Benchmark for C4H8CuN2O4 (P21/c)

Volume. Calculations give 8.267 Å³/atom with HSE06+D3, 8.339 Å³/atom with rVV10, 8.062 Å³/atom with r2SCAN+D3(BJ), 8.271 Å³/atom with PET-OMat-S+D3(BJ) (machine-learned potential) and 7.99 Å³/atom with r2SCAN+rVV10. In the lab it is 8.43 Å³/atom (298 K, diffraction).